DFT results

We ran TM on a Hg(Al) center in Ga₂AlAsSe₃ (Cm, no. 8) (1 out of 6) (remark: doubtful: it includes the strain energy of another functional's geometry) and found that its substitutional energy is 1.9 eV.
We ran DFT-r2SCAN on an isolated sheet of InSb₃S₆ (Cmc2₁, no. 36) (2 ML) and found that its average electron effective mass is 0.32 m_0.
When Rb₂KMnF₆ (I4/m, no. 87) is calculated with PBEsol+DMFT, the largest long-lived d-shell local moment in the paramagnetic state is 3.915 Bohr magnetons and the maximum instantaneous local moment of a d shell is 3.962 Bohr magnetons.
We ran HSEsol on EuCdPb(112̄0) (P6₃mc, no. 186) (t_film = 7.5 Å) and found that its density of states within about 0.2 eV of the Fermi energy is 0.260 states/eV per atom, its spin polarisation near the Fermi level is 9.34 % and its largest on-site spin moment is 7.018 Bohr magnetons.
When Zr₅C₄N (Immm, no. 71) is calculated with DFT (LDA), the density of states within about 0.2 eV of the Fermi energy is 0.179 states/eV per atom.
We ran optB88-vdW on Hf₃Te₂ (I4/mmm, no. 139) and found that its density of states within about 0.4 eV of the Fermi energy is 0.615 states/eV per atom.
When Zn4Cd2SnO8 (I4/mmm) is calculated with HSEsol, the calculated band gap E_g is 1.3 eV.
When In₄S₂Se₃Te (Pm, no. 6) is calculated with PET-OMat-S (machine-learned potential) (remark: doubtful: it includes the strain energy of another functional's geometry), the ΔE_f is -0.4 eV per atom.
We ran DFT-PBEsol on a P(S) center in tetragonal platinum(II) sulfide (doped at 1 in 16, biaxially strained by +1.5% in the (001) plane) and found that its substitutional energy is 0.6 eV.
We ran DFT-HSE06 on AgZnGaTe₃(010) (Cm, no. 8) (t_film = 4.3 Å) and found that its calculated band gap E_g is 2.6 eV.
When Cu substituting for Mg in MgZn2O3 (C2221) (1 in 8) is calculated with TPSSh, the calculated widest DOS gap near the Fermi level E_F is 1.658 eV, the calculated HOMO-LUMO energy gap ΔE_HL is 1.658 eV, the net spin magnetization integrated over the cell is 1 Bohr magnetons and the largest on-site spin moment is 0.687 Bohr magnetons. As measured, MgZn2O3 (alloy, P63mc) has a band gap of 3.99 eV (film, optical transmission).
We ran DFT-PBEsol on Cu₃BiS₄ (Pmn2₁, no. 31) and found that its bulk modulus B is 79 GPa.
We ran DFT-HSE06 on a v(Ir)× center (12-fold site) in MgIr₂ (P6₃/mmc, no. 194) (36-atom supercell, Ir-rich conditions) (remark: doubtful: it includes the strain energy of another functional's geometry) and found that its formation energy is 1.2 eV.
When a v(Ru)× center (site 1 of 2) in ScBiRu₂O₆ (R3, no. 146) (supercell size: 30 atoms, reference: pure elements) is calculated with DFT-PBEsol, the formation energy is -1.2 eV.
When the (10-10) surface of Y6MnAs2 (P-62m) (20.2 Å film) is calculated with DFT-HSE06 (remark: doubtful: it includes the strain energy of another functional's geometry), the surface energy is 0.8 J m⁻².
We ran DFT (LDA) on Mo₄C₃(112̄0) (R3m, no. 160) (t_film = 4.5 Å) (remark: doubtful: it includes the strain energy of another functional's geometry) and found that its surface energy is 3.2 J m⁻².